CsCu5S3 (Pmma): theory against experiment

### Volume
| source | value | notes |
|---|---|---|
| r2SCAN+rVV10 | 18.18 Å³/atom | calculated |
| PBE | 19.33 Å³/atom | calculated |
| r2SCAN | 18.72 Å³/atom | calculated |
| measured | 18.95 Å³/atom | 300 K, diffraction |
| measured | 18.95 Å³/atom | diffraction |

### Band gap
| source | value | notes |
|---|---|---|
| r2SCAN | 0.57 eV | calculated |
| DD-r2SCANH with spin-orbit coupling | 1.30 eV | calculated |
| PBE | 0.34 eV | calculated |
| r2SCAN+rVV10 | 0.50 eV | calculated |
| PBE0 | 1.83 eV | calculated |
| an optimally tuned hybrid with spin-orbit coupling | 1.40 eV | calculated |
| HSE06 | 1.24 eV | calculated |
| measured | 1.41 eV | UV-vis diffuse reflectance |